Simulation summary

TlLuMo2O8 (thallium lutetium molybdenum oxide) (P-3m1, No. 164); HSE06; calculated band-gap energy: 5.1 eV
CaCuP (calcium copper phosphide) (F-43m, No. 216); r2SCAN; calculated band-gap energy: 1.1 eV [expt.: CaCuP (hexagonal, planar Cu-P sheets, P63/mmc): optical gap = 2.5 eV (film, optical transmission and reflection)]
K2SiBr6 (Fm-3m, No. 225); HSE06; calculated band-gap energy: 2.4 eV
CrMoF5 (chromium molybdenum fluoride) (P-1, No. 2); r2SCAN+U; calculated band-gap energy: 2.5 eV
bromine pentafluoride (BrF5) (Cmc21, No. 36); r2SCAN+rVV10; calculated band-gap energy: 4.1 eV
PrFe4Si2 (praseodymium iron silicide) (Cmmm, No. 65); PBE (remark: 4f levels left out); calculated band-gap energy: 0.0 eV
ScZrGe2 (scandium zirconium germanide) (Pmc21, No. 26); r2SCAN; calculated band-gap energy: 0.0 eV
Lu2MoO10Se2 (P-1, No. 2); DD-RSH-CAM with spin-orbit coupling; calculated band-gap energy: 5.5 eV
K2Nb2F11 (I4/mmm); HSE06; calculated band-gap energy: 0.0 eV
Er2Mg3Sb4 (P-3m1); HSE06 (remark: 4f levels left out); calculated band-gap energy: 0.5 eV
tantalum pentabromide (TaBr5) (C2/m, No. 12); HSE06; calculated band-gap energy: 2.9 eV
RbInO2 (R-3m); r2SCANh; calculated band-gap energy: 3.6 eV
TlAuS (thallium gold sulfide) (Cmcm, No. 63); r2SCAN+rVV10; calculated band-gap energy: 0.7 eV
Ba4Fe3O10 (barium iron oxide) (C2/m, No. 12); r2SCAN+U; calculated band-gap energy: 0.8 eV
Cs2RuRhH6 (cesium ruthenium rhodium hydride) (P-3m1, No. 164); r2SCAN; calculated band-gap energy: 0.0 eV
Na2TlGaSe4 (sodium thallium gallium selenide) (I-4, No. 82); HSE06; calculated band-gap energy: 2.0 eV
KMgInSb2 (potassium magnesium indium antimonide) (Pmc21, No. 26); r2SCAN+rVV10; calculated band-gap energy: 0.4 eV
MnFeRe2O8 (P-1); r2SCAN+U; calculated band-gap energy: 0.3 eV
carbonyl sulfide (COS) (R3m, No. 160); r2SCAN; calculated band-gap energy: 5.2 eV
GaP2H3 (Cc); HSE06; calculated band-gap energy: 3.2 eV
NaLu2TaO6 (sodium lutetium tantalum oxide) (P21, No. 4); G0W0 with spin-orbit coupling; calculated band-gap energy: 6.4 eV
BeInAlTe4 (beryllium indium aluminum telluride) (I-4, No. 82); HSE06; calculated band-gap energy: 1.8 eV
Cs3TlPb4 (Cmcm); DD-r2SCANH with spin-orbit coupling; calculated band-gap energy: 1.2 eV
ordered LiGa0.5Al0.5Se2 (I-4, No. 82); HSEsol; calculated band-gap energy: 3.6 eV